We ran DFT (r2SCAN) on Pd2GeSi (P21/m) (+1.5% shear strain between [001] and [100]) and found that its avg. NN distance r$_{NN}$ is 2.463 Å, its shortest bond length from Pd to its first coordination sphere is 2.440 Å and its longest Pd–neighbour distance in the first coordination sphere is 3.102 Å. We ran DFT-PBEsol on VBiMgO$_{5}$ (P2$_{1}$/c) (+0.8% (001) biaxial strain) and found that its volume per atom is 14.0 Å³ per atom. When Ta3Zr5Si8 (Pmm2) is calculated with DFT-PBE, the E$_{form}$ is -0.42 eV/atom. We ran DFT-PBE on InBiAsSb (R3m) and found that its volume per atom is 28.6 Å³ per atom. When SnNi$_{4}$Hf (F$\bar{4}$3m) (-1% (001) biaxial strain) is calculated with DFT (r2SCAN), the D(E) averaged from about 0.2 eV below to about 0.2 eV above E$_{F}$ is 0.807 states/eV per atom, the energy relative to the unstrained structure is 2.281 meV per atom and the half-trace of the in-plane stress tensor (compression negative) is -2.650 GPa. When In$_{2}$SbAs (P$\bar{4}$m2) is calculated with PET-MAD-S 1.6 (machine-learned potential), the volume per atom is 31.6 Å³ per atom. We ran rSCAN on PtCo$_{2}$Fe$_{2}$ (I4mm) (constrained to the Fe$_{2}$Co$_{2}$Ni lattice) and found that its D(E) averaged from about 0.2 eV below to about 0.2 eV above E$_{F}$ is 0.713 states/eV per atom, its spin polarization ratio near the Fermi energy is -54.44 % and its largest on-site spin moment is 2.572 μ_B. When a free-standing 2D crystal of SnZrP$_{2}$Cl$_{2}$ is calculated with DFT-PBEsol (remark: doubtful), the ionization energy is 5.53 eV. We ran DFT-PBEsol on NiPtCo$_{6}$ (P$\bar{6}$m2) (under uniaxial strain of -1.6% in the [0001] direction) and found that its ⟨ε$_{⊥}$⟩ is 0.415 %. We ran rigid-ion Morse (force field) on Ba2SnTiO6 (P4/mmm) (started as Pmmm) and found that its volume per atom is 13.4 Å³ per atom. We ran DFT-PBE on Al$_{4}$Sb$_{3}$As (P$\bar{4}$3m) and found that its elastic stiffness c44 is 38.90 GPa. We ran PBEsol+D3 on alpha-LiAlO2 (R-3m) (+1.2% biaxial strain in the (0001) plane) and found that its energy relative to the unstrained structure is 3.449 meV per atom and its half-trace of the in-plane stress tensor (compression negative) is 5.675 GPa. We ran rev-vdW-DF2 on WMo3Te8 (Imm2) (at 1.5 GPa) and found that its m$_{h}$* (harmonic average over directions) is 1.470 mₑ. When tetragonal lanthanum oxyfluoride is calculated with HSE06@PBE, the calculated electronic band gap is 6.77 eV. When Ga$_{2}$MnAs$_{3}$O$_{12}$ (C2) is calculated with PBE+U, the magnetization M is 0.22 Bohr magnetons per atom. We ran DFT-PBE on Y2PtZn (P4/mmm) (+1% biaxial strain in the (001) plane) and found that its out-of-plane strain ε$_{⊥}$ for the (001) orientation is -0.960 %. We ran DFT-PBE on PdCuIn (P3m1) and found that its D(E) averaged from about 0.2 eV below to about 0.2 eV above E$_{F}$ is 0.362 states/eV per atom. When TiWTa$_{2}$O$_{8}$ (Pm) is calculated with DFT-PBE, the ⟨d$_{NN}$⟩ (Ta site, 6-fold coordination) is 2.045 Å. When Ni$_{3}$CoSi$_{4}$ (Pm) is calculated with DFT (r2SCAN) (remark: doubtful: it includes the strain energy of another functional's geometry), the E$_{form}$ is -0.47 eV/atom. We ran DFT-PBE on antifluorite potassium sulfide and found that its calculated smallest valence-to-conduction band gap at the same k-point is 2.490 eV. We ran RPBE on Ta$_{2}$S$_{5}$ (I4/mmm) (remark: doubtful: it includes the strain energy of another functional's geometry) and found that its total energy with respect to the Pmm2 structure is 28.73 meV per atom. When Mn$_{4}$P (Pm$\bar{3}$m) is calculated with DFT-PBEsol (remark: not the ground state), the magnetization M is 2.53 Bohr magnetons per atom. We ran DFT-PBEsol on Ni$_{5}$Ca (P6/mmm) and found that its mass density is 6.995 g/cm3, its avg. NN distance r$_{NN}$ is 2.462 Å, its unit-cell parameter a is 4.853 Å, its lattice parameter c is 3.882 Å and its ⟨d$_{NN}$⟩ (Ca site, 18-fold coordination) is 3.006 Å. In the lab, Ni5Ca (P6/mmm) shows a density of 6.5 g/cm³ and a = 4.95, c = 3.936 Å (CaCu5 type). We ran PBE+U on Cr$_{2}$Mo$_{4}$ScO$_{17}$ (P$\bar{3}$m1) and found that its E$_{form}$ is -2.08 eV/atom. When NiAs-type PbPt is calculated with MACE-MPA-0 (machine-learned potential), the lowest q = 0 optical phonon frequency ν$_{opt}$ (minus sign if imaginary) is 66.49 cm^-1. When ZnCoO$_{2}$ (P3m1) (-2% (0001) biaxial strain) is calculated with PET-OMat-S (machine-learned potential) (remark: not the ground state), the volume per atom is 12.1 Å³ per atom. We ran PBE+D3(BJ) on Bi$_{2}$S$_{3}$ (bismuth sulfide) (Pnma) (under uniaxial strain of +2% in the [010] direction) and found that its effective mass of electrons is 0.37 mₑ. Experimentally, Bi2S3 (Pnma) has an electron mass of 0.76 m_e (polycrystal, 3.4e+19 carriers per cm³, 295 K). We ran DFT-PBE on AlGaScN$_{3}$ (I4mm) (-2% (001) biaxial strain) and found that its m$_{h}$* (harmonic average over directions) is 0.301 mₑ. We ran DFT-PBEsol on Sr2HfPbO6 (Fm-3m) and found that its lowest q = 0 optical phonon frequency ν$_{opt}$ (minus sign if imaginary) is -186.2 cm^-1, its average ε$_{∞}$ is 4.726, its long-wavelength index of refraction (isotropic average) is 2.174 and its linear birefringence (e-ray index minus o-ray index) is 0.000. When delafossite silver indium oxide (-1.2% (10$\bar{1}$0) biaxial strain) is calculated with PET-OMAD-S (machine-learned potential), the volume per atom is 14.5 Å³ per atom. Measurements on unstrained AgInO2 (R-3m) find a volume of 14.63 Å³/atom (diffraction). We ran DFT (r2SCAN) on cooperite (platinum(II) sulfide) and found that its volume per atom is 18.7 Å³ per atom. Measurements on PtS (P42/mmc) find a volume of 18.36 Å³/atom (diffraction). When CuF (copper(I) fluoride) (Fm$\bar{3}$m) is calculated with LDA (VWN), the D(E) averaged from about 0.2 eV below to about 0.2 eV above E$_{F}$ is 1.064 states/eV per atom and the mean Fermi speed is 1.579 10⁵ m/s.